First-principles data

Within MACE-MPA-0 (machine-learned potential), Cu9Zn2Ge (#123) is found to have an isotropic shear modulus μ (Hill approximation) of 39.11 GPa, a VRH-averaged elastic modulus E of 105.8 GPa, an elastic stiffness constant C11 of 146.4 GPa, an elastic stiffness constant C12 of 105.9 GPa, an elastic stiffness constant C13 of 109.7 GPa and an elastic stiffness constant C33 of 139.0 GPa.
iron trihydride (#221) was studied in MACE-MPA-0 (machine-learned potential), where its isotropic shear modulus μ (Hill approximation) equals 144.2 GPa, its VRH-averaged elastic modulus E equals 355.5 GPa, its elastic stiffness constant C11 equals 480.7 GPa, its elastic stiffness constant C12 equals 92.87 GPa, its elastic stiffness constant C44 equals 118.0 GPa and its Poisson's ratio from the Hill-averaged bulk and shear moduli equals 0.233.
Within GGA-PBEsol, KAuSe2 (#127) is found to have an isotropic shear modulus μ (Hill approximation) of 11.39 GPa, a VRH-averaged elastic modulus E of 29.45 GPa, an elastic stiffness constant C11 of 30.07 GPa, an elastic stiffness constant C12 of 14.08 GPa and an elastic stiffness constant C13 of 13.32 GPa.
Within PET-MAD-S 1.6 (machine-learned potential), Y2NBi (#129) is found to have an isotropic shear modulus μ (Hill approximation) of 26.70 GPa, a VRH-averaged elastic modulus E of 71.30 GPa, an elastic stiffness constant C11 of 112.5 GPa, an elastic stiffness constant C12 of 104.7 GPa, an elastic stiffness constant C13 of 20.31 GPa and an elastic stiffness constant C33 of 140.5 GPa.
Ti2V2C3N (#166) was studied in MACE-MPA-0 (machine-learned potential), where its isotropic shear modulus μ (Hill approximation) equals 188.1 GPa, its VRH-averaged elastic modulus E equals 467.8 GPa, its elastic stiffness constant C11 equals 543.8 GPa, its elastic stiffness constant C12 equals 167.6 GPa, its elastic stiffness constant C13 equals 201.8 GPa and its elastic stiffness constant C33 equals 504.5 GPa. As measured, Ti2V2C3N (alloy, Fm-3m) has a Young's modulus of 450 GPa (sound velocity).
Within EAM (force field), Co3AlNi4 (#10) is found to have an isotropic shear modulus μ (Hill approximation) of 58.52 GPa, a VRH-averaged elastic modulus E of 155.3 GPa, a Poisson's ratio from the Hill-averaged bulk and shear moduli of 0.327, a vL (polycrystal) of 5.374 km s⁻¹, a polycrystalline shear wave velocity of 2.724 km s⁻¹ and a θD^el of 402.3 K.
Mn4Co3Pd (#123) was studied in PET-OMat-S (machine-learned potential), where its isotropic shear modulus μ (Hill approximation) equals 75.42 GPa, its VRH-averaged elastic modulus E equals 200.3 GPa, its elastic stiffness constant C11 equals 249.8 GPa, its elastic stiffness constant C12 equals 135.9 GPa, its elastic stiffness constant C13 equals 177.8 GPa and its elastic stiffness constant C33 equals 296.3 GPa.
Ba3SnO5 (#215) was studied in GGA-PBEsol (remark: doubtful: the cell is unstable against strain in DFT), where its isotropic shear modulus μ (Hill approximation) equals 9.75 GPa, its VRH-averaged elastic modulus E equals 27.97 GPa, its elastic stiffness constant C11 equals 85.50 GPa, its elastic stiffness constant C12 equals 64.83 GPa, its elastic stiffness constant C44 equals 9.37 GPa and its Poisson's ratio from the Hill-averaged bulk and shear moduli equals 0.435.
Within PET-MAD-S 1.6 (machine-learned potential), Ti8Sn (#139) is found to have an isotropic shear modulus μ (Hill approximation) of 47.90 GPa, a VRH-averaged elastic modulus E of 123.7 GPa, an elastic stiffness constant C11 of 176.6 GPa, an elastic stiffness constant C12 of 43.52 GPa, an elastic stiffness constant C13 of 80.56 GPa and an elastic stiffness constant C33 of 126.6 GPa.
Ag7Al (#139) was studied in EAM (force field), where its isotropic shear modulus μ (Hill approximation) equals 29.98 GPa, its VRH-averaged elastic modulus E equals 81.76 GPa, its elastic stiffness constant C11 equals 121.4 GPa, its elastic stiffness constant C12 equals 88.07 GPa, its elastic stiffness constant C13 equals 89.21 GPa and its elastic stiffness constant C33 equals 122.7 GPa.
Within rVV10, C4F4S3 (P-1) is found to have an isotropic shear modulus μ (Hill approximation) of 4.20 GPa, a VRH-averaged elastic modulus E of 11.28 GPa and a Poisson's ratio from the Hill-averaged bulk and shear moduli of 0.343.
B2PAs (#122) was studied in GFN1-xTB (tight binding), where its isotropic shear modulus μ (Hill approximation) equals 131.9 GPa, its VRH-averaged elastic modulus E equals 309.1 GPa, its elastic stiffness constant C11 equals 293.7 GPa, its elastic stiffness constant C12 equals 88.70 GPa and its elastic stiffness constant C13 equals 88.90 GPa.
Ga5AlN2As4 (Cm) was studied in PET-OMAD-S (machine-learned potential), where its isotropic shear modulus μ (Hill approximation) equals 46.39 GPa, its VRH-averaged elastic modulus E equals 117.4 GPa, its Poisson's ratio from the Hill-averaged bulk and shear moduli equals 0.266, its Vickers hardness HV from an empirical formula equals 7.004 GPa, its vL (polycrystal) equals 5.220 km s⁻¹ and its polycrystalline shear wave velocity equals 2.950 km s⁻¹.
Within SevenNet-0 (machine-learned potential), Ta5BSn3 (#193) is found to have an isotropic shear modulus μ (Hill approximation) of 16.53 GPa, a VRH-averaged elastic modulus E of 47.51 GPa, an elastic stiffness constant C11 of 143.7 GPa, an elastic stiffness constant C12 of 128.2 GPa, an elastic stiffness constant C13 of 104.9 GPa and an elastic stiffness constant C33 of 174.4 GPa.
Within SevenNet-0 (machine-learned potential), LaIrAl6 (#123) is found to have an isotropic shear modulus μ (Hill approximation) of 24.73 GPa, a VRH-averaged elastic modulus E of 68.08 GPa, an elastic stiffness constant C11 of 139.4 GPa, an elastic stiffness constant C12 of 64.18 GPa, an elastic stiffness constant C13 of 73.23 GPa and an elastic stiffness constant C33 of 127.2 GPa.
Within GGA-PBEsol, Ca3Ag3BiP2 (#174) is found to have an isotropic shear modulus μ (Hill approximation) of 37.29 GPa, a VRH-averaged elastic modulus E of 94.34 GPa, an elastic stiffness constant C11 of 114.4 GPa, an elastic stiffness constant C12 of 42.35 GPa, an elastic stiffness constant C13 of 43.40 GPa and an elastic stiffness constant C33 of 114.5 GPa.
Ba3SrCo2O9 (#164) was studied in PET-OMat-S (machine-learned potential), where its isotropic shear modulus μ (Hill approximation) equals 41.61 GPa, its VRH-averaged elastic modulus E equals 106.5 GPa, its elastic stiffness constant C11 equals 147.2 GPa, its elastic stiffness constant C12 equals 66.55 GPa, its elastic stiffness constant C13 equals 44.59 GPa and its elastic stiffness constant C33 equals 127.5 GPa.
Within SevenNet-0 (machine-learned potential), Ba2NbO4 (#139) is found to have an isotropic shear modulus μ (Hill approximation) of 39.72 GPa, a VRH-averaged elastic modulus E of 102.8 GPa, an elastic stiffness constant C11 of 146.3 GPa, an elastic stiffness constant C12 of 30.02 GPa, an elastic stiffness constant C13 of 61.37 GPa and an elastic stiffness constant C33 of 155.0 GPa.
ordered GeS0.25Se0.25Te0.5 (#12) was studied in SevenNet-0 (machine-learned potential), where its isotropic shear modulus μ (Hill approximation) equals 36.16 GPa, its VRH-averaged elastic modulus E equals 90.30 GPa, its Poisson's ratio from the Hill-averaged bulk and shear moduli equals 0.249, its vL (polycrystal) equals 4.394 km s⁻¹, its polycrystalline shear wave velocity equals 2.541 km s⁻¹ and its θD^el equals 289.8 K.
LaAu4Al3 (#123) (fixed LaAu4Ga3 cell) was studied in GGA-PBEsol, where its isotropic shear modulus μ (Hill approximation) equals 26.45 GPa, its VRH-averaged elastic modulus E equals 73.24 GPa, its elastic stiffness constant C11 equals 147.9 GPa, its elastic stiffness constant C12 equals 59.02 GPa, its elastic stiffness constant C13 equals 95.80 GPa and its elastic stiffness constant C33 equals 174.6 GPa.
YAlO2S (P4mm) was studied in GGA-PBEsol, where its isotropic shear modulus μ (Hill approximation) equals 68.60 GPa, its VRH-averaged elastic modulus E equals 174.1 GPa, its elastic stiffness constant C11 equals 248.4 GPa, its elastic stiffness constant C12 equals 111.4 GPa and its elastic stiffness constant C13 equals 65.55 GPa.
Within EAM (force field), AlMo3 (#71) is found to have an isotropic shear modulus μ (Hill approximation) of 78.29 GPa, a VRH-averaged elastic modulus E of 203.3 GPa, a Poisson's ratio from the Hill-averaged bulk and shear moduli of 0.298, a vL (polycrystal) of 5.798 km s⁻¹, a polycrystalline shear wave velocity of 3.108 km s⁻¹ and a θD^el of 409.0 K.
Within MACE-MPA-0 (machine-learned potential), Pd2CoSn4 (#12) is found to have an isotropic shear modulus μ (Hill approximation) of 23.67 GPa, a VRH-averaged elastic modulus E of 63.95 GPa, a Poisson's ratio from the Hill-averaged bulk and shear moduli of 0.351, a vL (polycrystal) of 3.449 km s⁻¹, a polycrystalline shear wave velocity of 1.653 km s⁻¹ and a θD^el of 202.4 K.
YTiF6 (#225) was studied in SevenNet-l3i5 (machine-learned potential), where its isotropic shear modulus μ (Hill approximation) equals 28.59 GPa, its VRH-averaged elastic modulus E equals 77.18 GPa, its elastic stiffness constant C11 equals 204.9 GPa, its elastic stiffness constant C12 equals 26.03 GPa, its elastic stiffness constant C44 equals 9.95 GPa and its Poisson's ratio from the Hill-averaged bulk and shear moduli equals 0.350.